Calculated properties

At the RPBE level, beta-brass (CuZn) shows a longitudinal sound velocity of 4.24 km/s, a transverse speed of sound of 1.96 km/s and a Debye temperature of 240 K. Experiment gives it a Debye temperature of 291 K (calorimetric, specific heat below 4.2 K).

At the revPBE+D3 level, A15 Nb3Ir shows a longitudinal sound velocity of 5.80 km/s, a transverse speed of sound of 3.13 km/s and a Debye temperature of 405 K. Experiment gives it a Debye temperature of 377 K (calorimetric, specific heat).

According to optB86b-vdW, W in Im-3m has a longitudinal sound velocity of 5.21 km/s, a transverse speed of sound of 2.82 km/s and a Debye temperature of 373 K. Measurements on W (Im-3m) find a longitudinal speed of sound of 5410 m/s, a transverse speed of sound of 2.89 km/s (polycrystal, 295 K) and a Debye temperature of 384 K (from elastic constants).

According to BEEF-vdW, stibnite Sb2S3 in Pnma has a longitudinal sound velocity of 2.70 km/s, a transverse speed of sound of 1.54 km/s and a Debye temperature of 154 K. Measurements on it find a Debye temperature of 310 K (orthorhombic).

At the DFT-PBE level, LuNi2B2C in I4/mmm shows a longitudinal sound velocity of 5.84 km/s, a transverse speed of sound of 2.97 km/s and a Debye temperature of 446 K. Experimentally, it has a Debye temperature of 360 K (calorimetric, specific heat).

At the vdW-DF2 level, LuNiC2 in Amm2 shows a longitudinal sound velocity of 5.30 km/s, a transverse speed of sound of 3.02 km/s and a Debye temperature of 426 K. In the lab, LuNiC2 (monoclinic CDW superstructure, Cm) shows a Debye temperature of 500 K (single crystal, calorimetric, low temperature specific heat).

According to vdW-DF2, galena (PbS) in Fm-3m has a longitudinal sound velocity of 3.51 km/s, a transverse speed of sound of 2.01 km/s and a Debye temperature of 211 K. In experiments on it, the longitudinal speed of sound is 3.75 km/s (298 K), the transverse speed of sound is 1910 m/s (NaCl type) and the Debye temperature is 220 K (calorimetric, average over 20-260 K).

At the rVV10 level, hcp Sc shows a longitudinal sound velocity of 5.73 km/s, a transverse speed of sound of 3.27 km/s and a Debye temperature of 373 K. In experiments on it, the longitudinal speed of sound is 5.57 km/s (polycrystal, transducer transit time), the transverse speed of sound is 3.07 km/s and the Debye temperature is 345.3 K.

At the BLYP level, LiF in Fm-3m shows a longitudinal sound velocity of 7.01 km/s, a transverse speed of sound of 4.15 km/s and a Debye temperature of 661 K. As measured, it has a longitudinal speed of sound of 7.149 km/s (NaCl structure, polycrystal, derived from elastic constants and density, VRH average), a transverse speed of sound of 4.31 km/s and a Debye temperature of 734 K (from elastic constants measured near 0 K).

At the OFR2 level, half-Heusler LuPtBi in F-43m shows a longitudinal sound velocity of 3.51 km/s, a transverse speed of sound of 1.84 km/s and a Debye temperature of 213 K. Experiment gives it a Debye temperature of 190 K (cubic half-Heusler, calorimetric, specific heat).

According to r2SCAN+rVV10, CoSb3 skutterudite has a longitudinal sound velocity of 4.92 km/s, a transverse speed of sound of 2.96 km/s and a Debye temperature of 342 K. Experimentally, it has a longitudinal speed of sound of 4.59 km/s (skutterudite), a transverse speed of sound of 2.8 km/s (skutterudite, 298 K, 95% dense) and a Debye temperature of 307 K (from the speed of sound).

At the revPBE+D3 level, chalcopyrite ZnSnAs2 shows a longitudinal sound velocity of 4.32 km/s, a transverse speed of sound of 2.38 km/s and a Debye temperature of 268 K. Experiment gives it a transverse speed of sound of 2.49 km/s and a Debye temperature of 271 K (from data near 4 K, thermal conductivity).

According to revPBE, CrP4 in C2/c has a longitudinal sound velocity of 7.67 km/s, a transverse speed of sound of 4.91 km/s and a Debye temperature of 633 K.

According to DFT-PBE, 1T-CrTe2 has a longitudinal sound velocity of 2.78 km/s, a transverse speed of sound of 1.50 km/s and a Debye temperature of 162 K.

At the AM05 level, L12 HfRh3 shows a longitudinal sound velocity of 5.54 km/s, a transverse speed of sound of 3.07 km/s and a Debye temperature of 412 K. Experimentally, HfRh3 (Pm-3m) has a Debye temperature of 400 K (calorimetric, annealed 3 h at 1700 C).

According to vdW-DF3-opt2, EuZn2P2 in P-3m1 has a longitudinal sound velocity of 4.66 km/s, a transverse speed of sound of 2.67 km/s and a Debye temperature of 327 K.

According to DFT-PBE, Laves phase CsBi2 in Fd-3m has a longitudinal sound velocity of 2.28 km/s, a transverse speed of sound of 1.15 km/s and a Debye temperature of 112 K. Measurements on it find a Debye temperature of 123 K (single crystal, calorimetric, low-temperature specific heat).

At the vdW-DF-cx level, hexagonal ReB2 in P63/mmc shows a longitudinal sound velocity of 7.52 km/s, a transverse speed of sound of 4.68 km/s and a Debye temperature of 731 K. Measurements on ReB2 (P63/mmc) find a Debye temperature of 731 K (hexagonal ReB2 type, 295 K, from elastic constants, resonant ultrasound spectroscopy).

According to LAK, zinc-blende InAs has a longitudinal sound velocity of 4.16 km/s, a transverse speed of sound of 2.35 km/s and a Debye temperature of 249 K. Experimentally, it has a longitudinal speed of sound of 4.2 km/s, a transverse speed of sound of 2.35 km/s and a Debye temperature of 249 K (sphalerite, 0 K).

According to BLYP, cubic CdS in F-43m has a longitudinal sound velocity of 4.01 km/s, a transverse speed of sound of 2.02 km/s and a Debye temperature of 221 K. When CdS (P63mc) is measured, the transverse speed of sound is 1.8 km/s (300 K). When CdS (hexagonal, point group 6mm, P63mc) is measured, the longitudinal speed of sound is 4500 m/s (single crystal, extensional mode). When CdS (wurtzite, P63mc) is measured, the Debye temperature is 219 K (0 K).

According to r2SCAN+D4, orthorhombic CuTe has a longitudinal sound velocity of 2.63 km/s, a transverse speed of sound of 1.49 km/s and a Debye temperature of 168 K.

At the DFT (LDA) level, corundum-type V2O3 in R-3c shows a longitudinal sound velocity of 8.61 km/s, a transverse speed of sound of 4.51 km/s and a Debye temperature of 711 K. Experimentally, it has a longitudinal speed of sound of 7.517 km/s (α-Al2O3 type (trigonal), single crystal, 273 K, Hill average, ultrasonic pulse), a transverse speed of sound of 4.058 km/s (α-Al2O3 type (trigonal), single crystal, 273 K, Hill average, ultrasonic pulse) and a Debye temperature of 580 K.

According to r2SCAN+D3, zinc-blende InSb has a longitudinal sound velocity of 3.66 km/s, a transverse speed of sound of 2.01 km/s and a Debye temperature of 203 K. In the lab, it shows a longitudinal speed of sound of 3.4 km/s, a transverse speed of sound of 1.91 km/s (293 K) and a Debye temperature of 200 K (zincblende, 0 K).

According to r2SCAN+D3, Ni3S2 in R32 has a longitudinal sound velocity of 6.09 km/s, a transverse speed of sound of 3.22 km/s and a Debye temperature of 455 K.

According to vdW-DF3-opt2, chalcopyrite CdGeAs2 has a longitudinal sound velocity of 4.12 km/s, a transverse speed of sound of 2.24 km/s and a Debye temperature of 250 K. In the lab, it shows a longitudinal speed of sound of 3.78 km/s and a Debye temperature of 241 K (calorimetric, specific heat).

According to vdW-DF-cx, γ′-Ni3Al in Pm-3m has a longitudinal sound velocity of 6.51 km/s, a transverse speed of sound of 3.51 km/s and a Debye temperature of 515 K. In the lab, Ni3Al (Pm-3m) shows a Debye temperature of 360 K (X-ray diffraction).

At the DFT (LDA) level, RuIn3 in P4_2/mnm shows a longitudinal sound velocity of 4.56 km/s, a transverse speed of sound of 2.56 km/s and a Debye temperature of 303 K. In the lab, it shows a Debye temperature of 258 K (single crystal, calorimetric, specific heat).

At the vdW-DF3-opt2 level, In4Se3 in Pnnm shows a longitudinal sound velocity of 3.03 km/s, a transverse speed of sound of 1.68 km/s and a Debye temperature of 182 K. In experiments on it, the longitudinal speed of sound is 3.15 km/s (polycrystal, ultrasonic measurement), the transverse speed of sound is 1.81 km/s (polycrystal, ultrasonic measurement) and the Debye temperature is 198 K (from elastic constants, ultrasonic pulse-echo).

At the DFT-PBE level, erbium aluminum garnet (Er3Al5O12) shows a longitudinal sound velocity of 7.05 km/s, a transverse speed of sound of 4.09 km/s and a Debye temperature of 608 K. As measured, it has a Debye temperature of 630 K.

According to revTPSS, tetragonal TlInTe2 in I4/mcm has a longitudinal sound velocity of 2.50 km/s, a transverse speed of sound of 1.49 km/s and a Debye temperature of 154 K. In experiments on it, the Debye temperature is 148 K (TlSe type).

According to rVV10, Ti2GeC MAX phase has a longitudinal sound velocity of 7.23 km/s, a transverse speed of sound of 4.32 km/s and a Debye temperature of 595 K. As measured, it has a Debye temperature of 625 K (211 MAX phase, calorimetric).

According to vdW-DF-cx, NaV2O4 in C2/c has a longitudinal sound velocity of 6.21 km/s, a transverse speed of sound of 3.27 km/s and a Debye temperature of 454 K.